Task: estimate the GW (G0W0@PBE) result for ordered Ge0.25Si0.75 (P-4m2, #115) ((100)-plane biaxial strain: +2.4%) (remark: doubtful: the step to a band edge, which was taken from another method's bands, may not hold here).
Answer: calculated smallest direct gap 0.859 eV

Task: estimate the PBE result for cubic PbTiO3 (Pm-3m) (started as Pm-3m).
Answer: volume 13 Å³/atom
Experimentally, PbTiO3 (P4mm) has a volume of 12.62 Å³/atom (298 K, diffraction).

Q: What does r2SCAN give for breithauptite (nickel antimonide) (+2% [0001] uniaxial strain, lateral dimensions fixed)?
A: The lowest optical phonon at the zone centre (negative if imaginary) is 128.8 cm⁻¹.

Task: estimate the r2SCAN result for Cd3S2Se (P-3m1, #164).
Answer: calculated band gap 0.3 eV

Q: What does rev-vdW-DF2 give for SnMoS4 (P-6m2, #187) ((0001)-plane biaxial strain: -2.4%)?
A: The strain normal to the (0001) plane is 1.017 %.

Task: estimate the SevenNet-l3i5 (machine-learned potential) result for AgSnF6 (P-1) (+1.5% biaxial strain in the (001) plane) (remark: doubtful: it relaxed to a cell whose proportions differ from the given one's by over 8%).
Answer: volume 17 Å³/atom
Experiment gives unstrained AgSnF6 (P-1) a volume of 14.73 Å³/atom (diffraction).

Task: estimate the PBEsol result for Sc2GaAl3N6 (Cm, #8) (+1% [100] uniaxial strain, lateral dimensions fixed).
Answer: mean distance to the nearest neighbour 2.069 Å, shortest distance from Sc to its first shell of neighbours 2.136 Å and longest distance from Sc to its first shell of neighbours 2.259 Å

Task: estimate the PBE result for Cd3In2O6 (R3m, #160).
Answer: formation energy -1.2 eV/atom

Q: What does LDA give for CrB-type YSi (Cmcm) (+1.2% biaxial strain in the (100) plane)?
A: The density of states within about 0.2 eV of the Fermi level is 0.572 states/eV per atom and the mean Fermi velocity is 4.121 10⁵ m/s.

Q: What does MACE-MPA-0 (machine-learned potential) give for TiCoNiAl (Pmmm, #47) (remark: doubtful: it relaxed to a cell whose proportions differ from the given one's by over 8%)?
A: The volume is 13 Å³/atom.

Q: What does PBEsol give for zinc metavanadate (C2, #5)?
A: The lattice constant a is 9.786 Å, the lattice constant b is 3.600 Å, the lattice constant c is 6.737 Å, the density is 3.715 g/cm³, the mean distance to the nearest neighbour is 1.737 Å and the β of the conventional cell is 97.40 °.
Experimentally, ZnV2O6 (C2) has a density of 4350 kg/m³.

Task: estimate the vdW-DF-C09 result for Na2BiNbO6 (R3).
Answer: volume 13 Å³/atom

Q: What does PBE give for TiWO5 (I4mm) (remark: doubtful)?
A: The hole mass (harmonic mean over directions) is 1.419 m_e.

Q: What does HSE06 give for ordered InP0.5As0.5 (I-42d, #122)?
A: The calculated band gap is 0.7 eV.

Task: estimate the r2SCAN result for InGaSc2N4 (P3m1).
Answer: volume 14 Å³/atom

Task: estimate the PBEsol result for GaAlO3 (R32, #155) (R32 atomic arrangement with 71% mixed pairs).
Answer: lattice constant a 4.893 Å, lattice constant c 26.48 Å, density 5.252 g/cm³ and mean distance to the nearest neighbour 1.888 Å